DFT results

r²SCAN gives zirconium diselenide in P21/m (at a temperature of 600 K) a median phonon mean free path for heat conduction of 15 nm, a median group speed of heat-conducting phonon modes of 2.3 km/s and a median phonon scattering time for heat-carrying modes of 6.1 ps.
r²SCAN predicts that calcium tin vanadium oxide (CaSnV2O8) in C2/m (at a temperature of 600 K) has a wavenumber below which vibrational modes carry 50% of the heat current of 62 cm⁻¹ and a wavenumber below which vibrational modes carry 90% of the heat current of 310 cm⁻¹.
r²SCAN+rVV10 predicts that Au2O7Se2 in Pba2 has a pressure shift rate of the highest-frequency vibrational mode of 2.4 cm-1/GPa, a mode Grüneisen parameter γ of the highest optical phonon of 0.11, a lowest mode gamma of vibrations at 50 cm-1 or higher of -0.28 and an incompressibility of 37 GPa.
r²SCAN+rVV10 gives strontium calcium zinc arsenide (SrCaZnAs2) in Cmc21 (at a temperature of 300 K) an intragrain lattice thermal conductivity along a for a grain size of 100 nm of 2.6 W/(m·K), a b-axis κ_ph within one 100 nm crystallite of 1.4 W/(m·K) and a c-axis lattice thermal conductivity of a single 100 nm grain of 1.8 W/(m·K).
r²SCAN+rVV10 gives magnesium cadmium telluride (Mg2CdTe3) in Cc a c_v at 298 K of 0.262 J g⁻¹ K⁻¹.
r²SCAN+U and HSE06 gives BCoF5 in C2/c a clamped-ion dielectric permittivity ε(∞) of 1.91, an ε_ion of 2.02, a refractive index of 1.38, a birefringence δ of 0.042, a normal-incidence reflectance below the band gap of 0.026 and an electronic part of the polarisability (α_el) of 4.96 Å³ per formula unit.
r²SCAN gives copper vanadium oxide (Cu3VO6) in Cmc21 a calculated band gap of 0.7 eV.
r²SCAN+rVV10 gives strontium phosphide (Sr5P8) in C2/m (at a temperature of 600 K) a phonon frequency at 50% of cumulative κ_lat (grain size 100 nm) of 66 cm⁻¹ and a phonon frequency at 90% of cumulative κ_lat (grain size 100 nm) of 131 cm⁻¹.
r²SCAN+rVV10 predicts that cesium potassium ytterbium phosphide (CsKYb2P2) in P4mm has a first moment of the normalized cesium partial phonon density of states of 55 cm⁻¹, a first moment of the normalized potassium partial phonon density of states of 79 cm⁻¹, a first moment of the normalized ytterbium partial phonon density of states of 84 cm⁻¹ and a first moment of the normalized phosphorus partial phonon density of states of 202 cm⁻¹.
r²SCAN gives delafossite AgO2Rh (at a temperature of 300 K) a wavenumber below which vibrational modes carry 50% of the heat current of 131 cm⁻¹ and a wavenumber below which vibrational modes carry 90% of the heat current of 242 cm⁻¹.
r²SCAN+rVV10 gives silver rhodium fluoride (AgRh2F12) in P-1 an RMS atomic displacement (F, a axis, 298 K) of 0.168 angstrom, a r.m.s. amplitude of vibration of fluorine parallel to the b axis at 298 K of 0.172 angstrom and a u_rms of F along c at 298 K of 0.166 angstrom.
r²SCAN+rVV10 gives Hg2ZnTe3 in Cc a mean on-site interatomic force constant (IFC) for Hg of 64 N/m, a mean on-site interatomic force constant (IFC) for Zn of 81 N/m and a mean on-site interatomic force constant (IFC) for Te of 110 N/m.
r²SCAN+rVV10 predicts that potassium zinc arsenide (KZnAs) in P-6m2 has a first moment of the normalized potassium partial phonon density of states of 114 cm⁻¹, a first moment of the normalized zinc partial phonon density of states of 152 cm⁻¹ and a first moment of the normalized arsenic partial phonon density of states of 146 cm⁻¹.
r²SCAN gives weberite-type Na2O7Te2 (remark: without LO-TO splitting) a highest Γ-point phonon frequency of 841 cm⁻¹.
r²SCAN gives zinc gallium selenide (Zn3Ga2Se6) in R3 (remark: signs depend on the cell's orientation) a d33 (SHG) of 39.2 pm/V, a d31 (SHG) of -11.3 pm/V, a d11 (SHG) of 5.08 pm/V and a d22 (SHG) of 0.06 pm/V.
r²SCAN+U gives MnO8Sb2Sn in Cmmm a vibrational free energy at 50 K of 70 meV/atom, a vibrational free energy at 100 K of 69 meV/atom, a vibrational free energy at 200 K of 61 meV/atom, a vibrational free energy at 298 K of 46 meV/atom, a vibrational free energy at 600 K of -35 meV/atom and a vibrational free energy at 1000 K of -197 meV/atom.
HSE06+SOC gives hole transport in silver hafnium vanadium oxide (AgHfVO5) in C2/c (remark: The holes are so heavy that they may hop rather than move in bands, which the calculation assumes) a thermopower S with 1e+18 carriers/cm³ at 900 K of 818 uV/K, a thermopower S with 1e+19 carriers/cm³ at 900 K of 620 uV/K, a thermopower S with 1e+20 carriers/cm³ at 900 K of 421 uV/K and a thermopower S with 1e+21 carriers/cm³ at 900 K of 220 uV/K.
r²SCAN gives CoRu3 in P-6m2 a mean linear expansion coefficient α at 100 K of 5.1 ×10⁻⁶ K⁻¹, a mean linear expansion coefficient α at 200 K of 7.8 ×10⁻⁶ K⁻¹, a mean linear expansion coefficient α at 300 K of 8.5 ×10⁻⁶ K⁻¹, a mean linear expansion coefficient α at 400 K of 8.9 ×10⁻⁶ K⁻¹, a mean linear expansion coefficient α at 500 K of 9.0 ×10⁻⁶ K⁻¹ and a mean linear expansion coefficient α at 700 K of 9.2 ×10⁻⁶ K⁻¹.
r²SCAN+SOC gives zinc(II) oxide in R3m (remark: The undoped crystal's own electrons and holes change the coefficient by 10 μV/K or more up to 10¹⁸ per cm³ at 900 K, and the second set's often at heavier doping and lower temperature too. Those values hang on the gap, and on giving electrons and holes the same relaxation time. r2SCAN usually makes a gap too narrow. HSE06 gives these bands a gap of 2.47 eV) an a-axis electrical conductivity per relaxation time σ/τ of the undoped material at 900 K of 0.0063 ×10¹⁸ per Ω m s and a σ_cc/τ at zero doping and T = 900 K of 0.0062 ×10¹⁸ per Ω m s.
r²SCAN+rVV10 gives CH5ClNO3PZn in P21/c an rms vibrational amplitude of chlorine along a single axis at T = 298 K of 0.152 angstrom.
HSE06+SOC predicts that hole transport in H7K2O9P3 in P-1 (remark: The holes are so heavy that they may hop rather than move in bands, which the calculation assumes) has a (PF/τ)_max (300 K) of 6.6 ×10¹⁰ W/(m K² s), a (PF/τ)_max (600 K) of 6.1 ×10¹⁰ W/(m K² s) and a (PF/τ)_max (900 K) of 5.5 ×10¹⁰ W/(m K² s).
HSE06+SOC predicts that hole transport in Cd2H2O6S in C2/c has a thermopower S with 1e+18 carriers/cm³ at 900 K of 773 uV/K, a thermopower S with 1e+19 carriers/cm³ at 900 K of 574 uV/K, a thermopower S with 1e+20 carriers/cm³ at 900 K of 377 uV/K and a thermopower S with 1e+21 carriers/cm³ at 900 K of 187 uV/K.
r²SCAN predicts that the Ga 2p core level of GaAl3O6 in P-1 (reference: gallium, in space group 64) has a BE relative to the VBM of 1115.75 eV, a BE shift of -0.65 eV, a core-level binding energy shift due to initial-state effects of -3.05 eV and a screening correction to the initial-state core-level shift of 2.40 eV.
r²SCAN gives indium aluminum arsenide (InAl3As4) in P-43m a mean on-site interatomic force constant (IFC) for In of 148 N/m, a mean on-site interatomic force constant (IFC) for Al of 152 N/m and a mean on-site interatomic force constant (IFC) for As of 169 N/m.
HSE predicts that Ag2ZnF4 in Pbam has a clamped-ion dielectric permittivity ε(∞) of 2.90, a refractive index of 1.70, a birefringence δ of 0.013, a normal-incidence reflectance below the band gap of 0.068 and an electronic part of the polarisability (α_el) of 8.51 Å³ per formula unit.
r²SCAN predicts that barium copper zirconium sulfide (Ba2Cu2ZrS5) in C2/m (at a temperature of 300 K) has a wavenumber below which vibrational modes carry 50% of the heat current of 46 cm⁻¹ and a wavenumber below which vibrational modes carry 90% of the heat current of 106 cm⁻¹.
r²SCAN gives calcium molybdenum oxide (Ca3MoO6) in R-3 a vibrational free energy at 50 K of 64 meV/atom, a vibrational free energy at 100 K of 63 meV/atom, a vibrational free energy at 200 K of 55 meV/atom, a vibrational free energy at 298 K of 39 meV/atom, a vibrational free energy at 600 K of -45 meV/atom and a vibrational free energy at 1000 K of -213 meV/atom.
r²SCAN gives benitoite-type KMgO9P3 a hull distance of 6 meV/atom, an E_coh of 5.29 eV per atom and a ρ of 2.67 g/cc.
Measurements on LaScO3 (Pnma) find a refractive index of 2.11 (film, ellipsometry at 400 nm). r²SCAN gives orthorhombic LaScO3 in Pnma a clamped-ion dielectric permittivity ε(∞) of 4.63, an ε_ion of 25.4, a refractive index of 2.15, a birefringence δ of 0.041, a normal-incidence reflectance below the band gap of 0.134 and an electronic part of the polarisability (α_el) of 8.71 Å³ per formula unit.
HSE06+SOC predicts that free carriers (electrons) in aluminum trichloride in C2/m has a thermopower S with 1e+18 carriers/cm³ at 900 K of -727 uV/K, a thermopower S with 1e+19 carriers/cm³ at 900 K of -529 uV/K, a thermopower S with 1e+20 carriers/cm³ at 900 K of -333 uV/K and a thermopower S with 1e+21 carriers/cm³ at 900 K of -151 uV/K.
HSE06+SOC gives free carriers (electrons) in potassium tetrabromoplatinate in P4/mmm a thermopower S with 1e+18 carriers/cm³ at 600 K of -594 uV/K, a thermopower S with 1e+19 carriers/cm³ at 600 K of -396 uV/K, a thermopower S with 1e+20 carriers/cm³ at 600 K of -208 uV/K and a thermopower S with 1e+21 carriers/cm³ at 600 K of -64 uV/K.
r²SCAN+SOC gives free carriers (electrons) in BiRbS4Si in P21/c a thermopower S with 1e+18 carriers/cm³ at 900 K of -665 uV/K, a thermopower S with 1e+19 carriers/cm³ at 900 K of -467 uV/K, a thermopower S with 1e+20 carriers/cm³ at 900 K of -270 uV/K and a thermopower S with 1e+21 carriers/cm³ at 900 K of -83 uV/K.